LAK gives L12 FeNi3 [Pm-3m, cubic] a volume per atom of 11.5 Å^3/atom. As measured, FeNi3 (Pm-3m) has a volume of 11.14 Å³/atom (diffraction).

DFT (r2SCAN) gives α-CdP2 ((001)-plane biaxial strain: -1.2%) a volume per atom of 23.1 Å^3/atom. In experiments on unstrained CdP2 (Pna21), the volume is 23.07 Å³/atom (diffraction).

hybrid DFT (HSE06) predicts that chalcopyrite CuGaS2 has a volume per atom of 19.0 Å^3/atom. Experimentally, it has a volume of 18.75 Å³/atom (diffraction).

hybrid DFT (HSE06) gives As6Ga5In [P31m, trigonal] (under uniaxial strain of +1.5% in the [11-20] direction) a volume per atom of 24.0 Å^3/atom.

DFT-PBEsol predicts that MgPb2Se3 [P-3m1] has a volume per atom of 25.7 Å^3/atom.

HSE06+D3(BJ) gives SiTe2 [Ibam, orthorhombic] ((001)-plane biaxial strain: +1.5%) a volume per atom of 32.0 Å^3/atom.

r2SCAN-L gives AgAlSr2 [Fm-3m, cubic] a volume per atom of 30.5 Å^3/atom.

DFT (LDA) gives BMg3N3 [P4/mmm, tetragonal] a volume per atom of 10.3 Å^3/atom. Experiment gives BMg3N3 (P63/mmc) a volume of 12.46 Å³/atom (diffraction).

hybrid DFT (HSE06) gives C2N4Ti3V3 [P3m1, trigonal] a volume per atom of 9.0 Å^3/atom.

DFT-PBEsol gives η-N2Ti3 a volume per atom of 10.9 Å^3/atom.

PET-MAD-S 1.6 (machine-learned potential) predicts that RuTaVW [P4mm, tetragonal] (under uniaxial strain of -4.5% in the [110] direction) has a volume per atom of 14.9 Å^3/atom.

HISS gives AgAlF6InTl [F-43m, cubic] a volume per atom of 15.6 Å^3/atom.

PET-MAD-S 1.6 (machine-learned potential) gives Cd3Hg2S4Te [Imm2, orthorhombic] a volume per atom of 27.4 Å^3/atom.

DFT-PBEsol gives C2NbW2Zr [Pm, monoclinic] a volume per atom of 13.6 Å^3/atom.

DFT (LDA) predicts that F3O3Rb3W [R3, rhombohedral] has a volume per atom of 17.7 Å^3/atom.

DFT (r2SCAN) gives Cu2In2S3Te [C2] a volume per atom of 23.2 Å^3/atom.

DFT (LDA) predicts that Ba6HfO8 [Fm-3m, cubic] has a volume per atom of 19.8 Å^3/atom.

rVV10 gives CdCl2O2Sn2 [C2/m, monoclinic] a volume per atom of 21.6 Å^3/atom.

PET-OMat-S (machine-learned potential) gives In2STe [Pmn21, orthorhombic] a volume per atom of 31.1 Å^3/atom.

hybrid DFT (HSE06) gives O3-LiMoO2 (6 GPa) a volume per atom of 8.5 Å^3/atom.

HISS+SOC gives CHfInSc2 [P4/mmm, tetragonal] (under uniaxial strain of +1.5% in the [110] direction) a volume per atom of 18.5 Å^3/atom.

OFR2 predicts that BNi2 [I4/mcm, tetragonal] has a volume per atom of 8.5 Å^3/atom. In the lab, it shows a volume of 8.82 Å³/atom (diffraction).

M06-SX gives Be3Hg5S6Se2 [P3m1, trigonal] a volume per atom of 22.0 Å^3/atom.

SevenNet-0 (machine-learned potential) predicts that AsSTa [P21/c, monoclinic] (remark: doubtful: it relaxed to a cell whose proportions differ from the given one's by over 8%) has a volume per atom of 17.8 Å^3/atom.

MACE-MPA-0 (machine-learned potential) predicts that AlIn3P2Sb2 [Pm, monoclinic] has a volume per atom of 28.9 Å^3/atom.

DFT-PBEsol predicts that B2In3P2Sb3 [R3m, rhombohedral] has a volume per atom of 24.0 Å^3/atom.

BLYP gives InLiO2 [I41/amd, tetragonal] a volume per atom of 12.1 Å^3/atom.

hybrid DFT (HSE06) predicts that AsB2N [P-4m2, tetragonal] has a volume per atom of 9.4 Å^3/atom.

PET-OMat-S (machine-learned potential) predicts that rocksalt SeSr has a volume per atom of 31.3 Å^3/atom. Experimentally, SeSr (Fm-3m) has a volume of 30.23 Å³/atom (diffraction).

DFT-PBEsol predicts that B19 NbPt (under uniaxial strain of -1.6% in the [001] direction) has a volume per atom of 15.8 Å^3/atom.

DFT (r2SCAN) gives AlCNb2 [R-3m, rhombohedral] ((0001)-plane biaxial strain: +1.5%) a volume per atom of 15.1 Å^3/atom.

DFT-PBEsol predicts that CaGaIrLa [Amm2, orthorhombic] has a volume per atom of 24.0 Å^3/atom.